Computed values

the calcium titanium fluoride CaTiF6 (space group R-3) was studied in HSE, where its calculated bandgap energy equals 7.1 eV.
Within GGA-PBEsol, the silver titanium fluoride Ag3TiF7 (space group R3m) (-1% uniaxial strain along [11-20]) (remark: without LO-TO splitting) is found to have a highest Γ-point phonon frequency of 538 cm⁻¹.
ordered GeS1.5Se0.5 (space group Cm) was studied in vdW-DF3-opt1, where its calculated bandgap energy equals 1.2 eV.
ordered Mg0.75Cd0.25O (space group P-6m2) was studied in SevenNet-0 (machine-learned potential) (remark: without LO-TO splitting), where its highest Γ-point phonon frequency equals 541 cm⁻¹.
Within vdW-DF3-opt1, Ba2Au4ZnGaIn2 (space group C222) (remark: doubtful: it includes the strain energy of another functional's geometry) is found to have a heat of formation of -0.5 eV per atom.
Within GGA-PBEsol, Sn2CN4 (space group Aea2) (+2.4% uniaxial strain along [001]) is found to have a lowest q = 0 optical phonon frequency ν_opt (minus sign if imaginary) of 33.67 cm⁻¹, an orientationally averaged electronic relative permittivity ε_r,∞ of 4.500 and a static refractive index n(0) averaged over directions of 2.121.
Within GGA-PBEsol, TiP-type ZrAs (space group P63/mmc) (+3.6% shear strain between [11-20] and [0001]) is found to have an electrical resistivity at 300 K of 33 μΩ·cm. Experimentally, unstrained ZrAs (P63/mmc) has a resistivity of 393 μΩ cm (powder, 300 K, four-lead).
Li2Ga (space group Cmcm) was studied in LDA, where its volume per atom equals 14 Å³/atom. Experiment gives it a volume of 15.83 Å³/atom (diffraction).